Computed values

Crystal & Space group & Case & Theory & Remark & Result & observed \\
\hline
tetragonal RbBa2HfTaO7 & #123 & - & DFT (r2SCAN) & - & formation enthalpy -3.22 eV per atom & - \\
monoclinic RbSn2As2 & #12 & - & r²SCAN+rVV10 & - & shear modulus 24 GPa; E 59 GPa & - \\
trigonal Sc3Hf3Hg2PbB8N & #156 & - & DFT (r2SCAN) & - & formation enthalpy -0.92 eV per atom & - \\
orthorhombic TaGa2 & #63 & (151) face & DFT (r2SCAN) & - & electron work function 4.27 eV & - \\
cubic MgInF3 & #221 & - & hybrid DFT (HSE06) & - & calculated bandgap energy 3.65 eV & - \\
trigonal Ba24Ir(BO3)8P7 & #156 & (10-13) face & DFT (r2SCAN) & may be polar & surface energy σ 0.67 J/m2 & - \\
hexagonal Pr4Th3Ni3 & #186 & - & DFT (r2SCAN) & - & average volume per atom 26.8 Å3/atom & - \\
rhombohedral ScNi3 & #166 & (01-12) face & DFT (r2SCAN) & - & surface energy σ 2.11 J/m2 & - \\
Nb4O5 & P42/nmc & (201) surface & DFT (r2SCAN) & on (201), next to Nb & DFT-r2SCAN reaction barrier for CH4 dissociation starting from the free molecule and clean surface 0.19 eV; kinetic barrier to dissociation of surface-bound CH4 with the r2SCAN meta-GGA 0.33 eV; ETS for CH4 dissociation in r2SCAN 0.19 eV; DFT-r2SCAN energy of side-by-side CH4 dissociation products -0.62 eV & - \\
monoclinic GdBi17Sb6Se36 & #6 & - & r²SCAN+rVV10 & the magnetic order is undecided & maximum atomic magnetic moment μ_max 6.99 Bohr magnetons; magnetization 0.05 T; energy of the lowest non-ferromagnetic order relative to the ferromagnetic state 0.0 meV per magnetic atom & - \\
cubic ZrTc & #221 & (110) face & DFT (r2SCAN) & - & surface energy σ 2.35 J/m2 & - \\
tetragonal BaCaLuSi2O2N2F5 & #82 & - & hybrid DFT (HSE06) & - & calculated bandgap energy 2.55 eV & - \\
trigonal CuTaS2 & #164 & - & DFT (r2SCAN) & - & average volume per atom 16.9 Å3/atom & - \\
orthorhombic Sc5HfSe8 & #71 & (101) face, slab: large & RPBE & - & adsorption energy of atomic hydrogen at the GGA-RPBE level 0.26 eV; adsorption energy of atomic sulfur at the GGA-RPBE level -0.66 eV; difference in energy of adsorption (H minus S) at the GGA-RPBE level 0.92 eV & - \\
NaCl-type GdN & - & - & DFT (r2SCAN) & - & calculated density 9.24 g cm⁻³; energy relative to competing phases -497 meV/atom; energy of cohesion 6.18 eV per atom; density of states at the Fermi level 0.03 per eV per atom & density = 9.1 g/cm³ (cubic, 298 K) \\
β′-As2Te3 & #11 & - & r²SCAN+D4 & - & E_exfol 17.1 meV/Å²; single-layer E_vac − E_VBM (E_vac − EF for a metal) 5.06 eV; net magnetic moment per unit area of a freestanding monolayer 0 μB per nm²; calculated difference between the minimum direct gap and the fundamental band gap of the freestanding monolayer 0.03 eV; calculated bulk-to-monolayer band-gap widening 0.42 eV & - \\
rhombohedral CaZr(BO3)2 & #148 & - & DFT (r2SCAN) & - & calculated density 3.64 g cm⁻³; energy of cohesion 6.89 eV per atom & - \\
rhombohedral Ca2PbSn(SO4)6 & #146 & - & r²SCANh & - & net spin moment 0.00 μB/atom & - \\
tetragonal CsAl3Sb2Te2 & #119 & - & HSE06+D3 & - & net spin moment 0.00 μB/atom & - \\
cubic YPd6Sn & #225 & - & DFT (LDA) & - & formation enthalpy -0.70 eV per atom & - \\
AcSi2 & P6/mmm & - & r²SCAN+rVV10 & - & shear modulus 21 GPa; E 58 GPa & - \\
rhombohedral Sn3Ge19Si4 & #146 & - & hybrid DFT (HSE06) & - & calculated direct band gap 1.07 eV; calculated band gap with SOC 0.76 eV & - \\
epsilon-Fe2O3 & - & - & r²SCAN+U & - & calculated bandgap energy 2.21 eV & Fe2O3 (Pna21): band gap = 2.1 eV (film, Tauc plot) \\
AgVMoTeO8 & C2 & - & hybrid DFT (HSE06) & - & calculated direct band gap 3.29 eV & - \\